At the PET-OMAD-S (machine-learned potential) level, a P dopant on a S site (site 4 of 4) in Zn5CdS4Te2 (P3m1) (1 in 16) shows a substitution energy of 1.86 eV.
At the DFT (PBEsol) level, a neutral Ag vacancy (site 2 of 3) in Ag6Cu (I4/mmm) (35-atom cell) shows a density of states within about 0.4 eV of the Fermi level of 0.266 states/eV per atom.
At the r2SCAN meta-GGA level, a neutral C interstitial in Y5AgCu2 (I4/mcm) (32-atom cell, from the pure elements) shows a formation energy of -0.35 eV.
According to PET-MAD-S 1.6 (machine-learned potential), a neutral In-on-Cu antisite in IrCuIn4 (P4/mmm) (24-atom cell, from the pure elements) has a formation energy of 0.37 eV.
At the HSE06 hybrid DFT level, the CrWO4(010) surface (Cmmm) (6.7 Å film) (remark: not the ground state) shows a net magnetic moment of 0.67 μB per atom.
At the PBEsol+D3 level, a neutral As-on-Mg antisite defect (site 1 of 3) in CdMg3CsAs3 (Pmm2) (32-atom cell, from the pure elements) (remark: doubtful: it includes the strain energy of another functional's geometry) shows a formation energy of 2.17 eV.
At the r2SCAN meta-GGA level, a Cl dopant on a S site (3-fold site) in a sheet of ZrS3 (8.33% Cl) shows a height between the outermost atoms of 5.973 Å, a mean distance from the doped site to its nearest neighbour of 2.596 Å and a change in area per atom of -1.651 %.
According to r2SCAN+rVV10, Al substituting for Fe in HfTaFe4 (F-43m) (1 in 16) has a density of states within about 0.4 eV of the Fermi level of 0.634 states/eV per atom, a spin polarisation near the Fermi level of 6.21 % and a largest spin moment on one atom of 2.346 μB.
At the MS-PBEl level, the AlKS2(001) surface (C2/c) (5.1 Å film) (remark: doubtful: the cells may differ in a second way, such as a distortion that only some of them made, so their differences needn't come from the stated change) shows an ionization potential of 5.06 eV.
At the rVV10 level, a sheet of ThOPo (P4/nmm) (1 layer) shows a mean electron effective mass of 0.27 electron masses.
According to HSE06 hybrid DFT, MgCaBa (I4mm) has a density of states within about 0.4 eV of the Fermi level of 0.908 states/eV per atom.
According to DFT (PBEsol), a two-dimensional structure of NbS2H has an electron affinity of 4.29 eV.
At the r2SCAN+D3(BJ) level, a neutral Ti-on-Ge antisite defect (site 2 of 2) in TiHfGe2O8 (Imm2) (24-atom cell, from the pure elements) shows a formation energy of -4.76 eV.
At the TM level, a neutral Tl-on-At antisite in TlAt (Fm-3m) (32-atom cell) (remark: doubtful: the moment doesn't fit the electron count, so bands are partly filled on this k-mesh) shows a computed widest gap near the Fermi level of 1.113 eV and a computed gap between filled and empty levels of 0.000 eV.
According to r2SCAN meta-GGA, a neutral Ca vacancy in CaPtPdGa2 (I-4m2) (25-atom cell, from the pure elements) has a formation energy of 3.09 eV.
According to PET-OMAD-S (machine-learned potential), a neutral Ag-on-Cu antisite defect (14-fold site) in Al8Cu3Ag2 (Cmmm) (26-atom cell, from the pure elements) has a formation energy of 0.69 eV.
According to DFT (PBEsol), the SnCu2Ca2(010) surface (C2/c) (11.2 Å film) has a computed band gap of 0.00 eV.
According to r2SCAN meta-GGA, an Au dopant on a Mg site in Sn2LaMg (I-42m) (1 in 8) has a substitution energy of 0.20 eV.
Experiment gives IrTaSi (Pnma) a = 6.381, b = 3.787, c = 7.268 Å (diffraction, on the paper's own axes). At the r2SCAN meta-GGA level, IrTaSi (Pnma) shows a lattice constant a of 6.398 Å, a lattice constant b of 3.782 Å and a lattice constant c of 7.275 Å.
According to HSE06 hybrid DFT, the Al12Ti(001) surface (Im-3) (3.8 Å film) has a work function of 4.23 eV.
According to rVV10, a two-dimensional structure of ZrHfS3Se (C2/m) (3 layers) has a cleavage energy of 0.39 J/m².
At the r2SCAN meta-GGA level, Ir substituting for Be in zinc-blende BeS (F-43m) (1 in 27) shows a substitution energy of 4.58 eV.
At the SOGGA level, the Ni3Pd(10-10) surface (R-3m) (3.7 Å film) shows a work function of 4.90 eV.
According to HSE06+D3(BJ), an As dopant on a Te site (site 1 of 7) in Bi3Sb3S2Te7 (P1) (1 in 14) has a computed widest gap near the Fermi level of 0.548 eV and a computed gap between filled and empty levels of 0.000 eV.